DFT results

Within PBE+D3(BJ), In2Ga2Se3Te in P3m1 (-1.5% biaxial strain in the (0001) plane) is found to have a cell volume per atom of 27.5 Å³/atom.
Within PBEsol, Zr2NbCN2 in Pm is found to have a cell volume per atom of 12.5 Å³/atom.
SnW2SiO8 in Imm2 was studied in PBEsol, where its cell volume per atom equals 10.6 Å³/atom.
Within rev-vdW-DF2, Mn2PbGeO6 in #99 is found to have a cell volume per atom of 11.8 Å³/atom.
Ni9PtFeMn in #99 was studied in PET-OMat-S (machine-learned potential), where its cell volume per atom equals 11.5 Å³/atom.
half-Heusler MnIrSb (+1.2% axial strain in the [001] direction) was studied in MACE-MPA-0 (machine-learned potential), where its cell volume per atom equals 19.1 Å³/atom.
Within PBEsol, PbTlCl2Br in #51 is found to have a cell volume per atom of 35.5 Å³/atom.
SnPt2Te6 in P-3m1 was studied in PBE+D3(BJ), where its cell volume per atom equals 26.0 Å³/atom.
ordered W0.5Mo0.5N in #187 was studied in PBEsol, where its cell volume per atom equals 9.9 Å³/atom.
Within PBEsol, AlIn2AsSb2 in #156 (under biaxial strain of +1% in the (0001) plane) is found to have a cell volume per atom of 31.1 Å³/atom.
PtNiSi in F-43m (at 10 GPa) was studied in PET-OMat-S (machine-learned potential), where its cell volume per atom equals 14.0 Å³/atom.
Within PBE, BiAg4 in #68 is found to have a cell volume per atom of 22.0 Å³/atom.
Within AM05, Li6SiWTe8 in P-42m is found to have a cell volume per atom of 36.6 Å³/atom.
Within PBE, LiPSe2 in #9 is found to have a cell volume per atom of 22.0 Å³/atom.
FeSi-type ruthenium monosilicide was studied in PBEsol, where its cell volume per atom equals 12.9 Å³/atom.
NbTiO4 in #31 (under biaxial strain of +2.4% in the (100) plane) was studied in SevenNet-l3i5 (machine-learned potential), where its cell volume per atom equals 11.8 Å³/atom.
Within SevenNet-0 (machine-learned potential), SnSi11 in #21 (under biaxial strain of -1.6% in the (001) plane) is found to have a cell volume per atom of 16.2 Å³/atom.
Mg4CBr4 in #139 was studied in PBE+D3, where its cell volume per atom equals 19.9 Å³/atom.
LuAlLa2O6 in #156 was studied in SevenNet-0 (machine-learned potential), where its cell volume per atom equals 14.1 Å³/atom.
Within PET-OMat-S+D3(BJ) (machine-learned potential), In2TeSe in R3m is found to have a cell volume per atom of 32.1 Å³/atom.
Within GFN1-xTB (tight binding), rock-salt AlAs in Fm-3m is found to have a cell volume per atom of 16.6 Å³/atom. Experimentally, AlAs (F-43m) has a volume of 22.67 Å³/atom (diffraction).
Within PET-MAD-S 1.6 (machine-learned potential), MoWNbSi6 in #42 is found to have a cell volume per atom of 13.7 Å³/atom.
Within MACE-MPA-0 (machine-learned potential), PtMn in P4/mmm (at 10 GPa, started as Cmmm) is found to have a cell volume per atom of 14.3 Å³/atom. In the lab, PtMn (P4/mmm) at ambient pressure shows a volume of 14.66 Å³/atom (diffraction).
Within PBEsol, ordered Si0.25Ge0.75C in #215 (under biaxial strain of -1.5% in the (111) plane) is found to have a cell volume per atom of 11.2 Å³/atom.
Within rev-vdW-DF2, WSSe in #156 (under biaxial strain of +1.6% in the (0001) plane) is found to have a cell volume per atom of 20.0 Å³/atom.
Within PBEsol, Pt3CoSi4 in #6 is found to have a cell volume per atom of 14.0 Å³/atom.
Cu (copper) in #225 was studied in PBE, where its cell volume per atom equals 11.8 Å³/atom. When it is measured, the volume is 11.81 Å³/atom (diffraction).
Within PBEsol, Al5Ru3Mo3 in #8 (under biaxial strain of +1.2% in the (001) plane) is found to have a cell volume per atom of 14.7 Å³/atom.
Within LDA, paramelaconite (Cu4O3) (under biaxial strain of +1.2% in the (001) plane) is found to have a cell volume per atom of 11.5 Å³/atom. In the lab, unstrained Cu4O3 (I41/amd) shows a volume of 12.09 Å³/atom (diffraction).
Within PBEsol, CPb3 in #115 (under biaxial strain of +2% in the (001) plane) is found to have a cell volume per atom of 27.5 Å³/atom.
CoPd2Au2Cu in Pm was studied in PBE, where its cell volume per atom equals 15.2 Å³/atom.
Within PET-OMat-S (machine-learned potential), Fe2Pb in P63/mmc is found to have a cell volume per atom of 16.3 Å³/atom.